Compound; Symmetry; System; observed; Theory; Remark; Result
CsRbPdCl₆; F4̄3m; -; -; B3LYP; -; "calculated widest band gap in the vicinity of the Fermi level 2.814 eV; calculated E_LUMO − E_HOMO 2.814 eV"
cubic Na₂WO₄; -; Mo incorporated on the W sublattice (Mo_W), on 1 of 4 sublattice sites; -; r2SCAN meta-GGA; -; "calculated widest band gap in the vicinity of the Fermi level 4.843 eV; calculated E_LUMO − E_HOMO 4.843 eV"
β-Si₃N₄; P6₃/m; -; Si3N4 (amorphous): band gap = 5.0 eV (approximate value); HSE06@PBE; -; "calculated widest band gap in the vicinity of the Fermi level 5.710 eV; calculated E_LUMO − E_HOMO 5.710 eV"
BN; P6̄m2; C incorporated on the N sublattice (C_N) (site 2 of 2), on 1 of 18 sublattice sites; undoped BN (P-6m2): optical gap = 6.04 eV (deep-UV cryogenic micro-photoluminescence of the exciton); rev-vdW-DF2; -; "calculated widest band gap in the vicinity of the Fermi level 2.920 eV; calculated E_LUMO − E_HOMO 0.382 eV"
Pb₃SnTi₂O₉; P1; -; -; r2SCAN meta-GGA; -; "calculated widest band gap in the vicinity of the Fermi level 2.681 eV; calculated E_LUMO − E_HOMO 2.681 eV"
Mg6CdO7; R-3m; Cl substituting for O (site 1 of 4), 14.3% Cl; -; mBJ; -; "calculated widest band gap in the vicinity of the Fermi level 1.201 eV; calculated E_LUMO − E_HOMO 0.000 eV"
WMoSTe3; P3m1; -; -; r²SCAN+rVV10; -; "calculated widest band gap in the vicinity of the Fermi level 0.531 eV; calculated E_LUMO − E_HOMO 0.531 eV"
ZnSiO3; R32; Fe substituting for Si, 1 in 8; -; DFT (PBEsol); -; "calculated widest band gap in the vicinity of the Fermi level 1.139 eV; calculated E_LUMO − E_HOMO 0.000 eV"
SiC; R3m; at a (111) biaxial strain of -1%; unstrained SiC (6H, P63mc): band gap = 3.0 eV (300 K); DFT (PBE); -; "calculated widest band gap in the vicinity of the Fermi level 1.294 eV; calculated E_LUMO − E_HOMO 1.294 eV"
Sc₂YInAl₂N₆; P1; neutral vacancy on the Sc sublattice (V_Sc) (site 2 of 2), 36 atoms per supercell; -; HSE06 hybrid DFT; -; "calculated widest band gap in the vicinity of the Fermi level 1.446 eV; calculated E_LUMO − E_HOMO 0.549 eV; total magnetization of the cell 3 μ_B; largest local spin magnetic moment μ_spin 0.597 μ_B"
Sr₂ZrTiO₆; I4/m; Nb incorporated on the Zr sublattice (Nb_Zr), on 1 of 4 sublattice sites; -; optB88-vdW; -; "calculated widest band gap in the vicinity of the Fermi level 2.600 eV; calculated E_LUMO − E_HOMO 0.000 eV"
Hf2ZrSnO8; Fmm2; -; -; DFT (PBEsol); doubtful: it relaxed to a cell whose proportions differ from the given one's by over 8%; "calculated widest band gap in the vicinity of the Fermi level 3.650 eV; calculated E_LUMO − E_HOMO 3.650 eV"
h-WO₃; P6/mmm; neutral vacancy on the O sublattice (V_O) (site 2 of 2), 24 atoms per supercell; WO3 (hexagonal, P6/mmm): band gap = 2.74 eV (nanostructure, UV-vis diffuse reflectance); SCAN; -; "calculated widest band gap in the vicinity of the Fermi level 1.010 eV; calculated E_LUMO − E_HOMO 0.000 eV"
InGaAl₂O₆; R3; Si incorporated on the Ga sublattice (Si_Ga), on 1 of 4 sublattice sites; -; DFT (PBE); -; "calculated widest band gap in the vicinity of the Fermi level 2.756 eV; calculated E_LUMO − E_HOMO 0.000 eV"
Ge₄SSe₃; Pm; -; GeS0.25Se0.75 (alloy, Pnma): band gap = 1.27 eV (nanostructure, diffuse reflectance); PW91; -; "calculated widest band gap in the vicinity of the Fermi level 0.768 eV; calculated E_LUMO − E_HOMO 0.768 eV"
Al₂PAs; R3m; neutral vacancy on the As sublattice (V_As), 28 atoms per supercell; -; r2SCAN meta-GGA; -; "calculated widest band gap in the vicinity of the Fermi level 1.286 eV; calculated E_LUMO − E_HOMO 0.198 eV"
InGa₄AlN₆; Cm; -; -; DFT-LDA; -; "calculated widest band gap in the vicinity of the Fermi level 1.725 eV; calculated E_LUMO − E_HOMO 1.725 eV"
WSSe; -; neutral S antisite on the W site (S_W) in a sheet, 36 atoms per supercell; -; DFT (PBE); -; "calculated widest band gap in the vicinity of the Fermi level 0.870 eV; calculated E_LUMO − E_HOMO 0.079 eV"
LiF₂H; R3̄m; S incorporated on the F sublattice (S_F), on 1 of 16 sublattice sites; -; r2SCAN meta-GGA; -; "calculated widest band gap in the vicinity of the Fermi level 5.129 eV; calculated E_LUMO − E_HOMO 0.000 eV"
GeSi₃O₈; C2; Ga incorporated on the Si sublattice (Ga_Si) (site 2 of 2), on 1 of 6 sublattice sites; -; DFT (PBEsol); -; "calculated widest band gap in the vicinity of the Fermi level 4.604 eV; calculated E_LUMO − E_HOMO 0.000 eV"
Mg₄TeSe₃; R3m; Br incorporated on the Se sublattice (Br_Se) (site 1 of 3), -3% biaxial strain in the (0001) plane (indexed on the ordered cell), 1 in 12; -; HSE06 hybrid DFT; -; "calculated widest band gap in the vicinity of the Fermi level 1.859 eV; calculated E_LUMO − E_HOMO 0.000 eV"
Al8As7Bi; Pmm2; neutral Al-on-As antisite (site 3 of 5), 32-atom cell; -; HSE06 hybrid DFT; -; "calculated widest band gap in the vicinity of the Fermi level 0.747 eV; calculated E_LUMO − E_HOMO 0.000 eV; largest local spin magnetic moment μ_spin 0.001 μ_B"
InGa₃Se₃S; P3m1; P incorporated on the Se sublattice (P_Se) (site 3 of 3), on 1 of 12 sublattice sites; -; PBE+D3(BJ); doubtful: the moment doesn't fit the electron count, so bands are partly filled on this k-mesh; "calculated widest band gap in the vicinity of the Fermi level 0.333 eV; calculated E_LUMO − E_HOMO 0.000 eV"
AlB₂N₃; Cmc2₁; neutral N interstitial (Nᵢ), 48 atoms per supercell; -; PBE0@PBE; -; "calculated widest band gap in the vicinity of the Fermi level 3.047 eV; calculated E_LUMO − E_HOMO 3.005 eV; total magnetization of the cell 1 μ_B; largest local spin magnetic moment μ_spin 0.245 μ_B"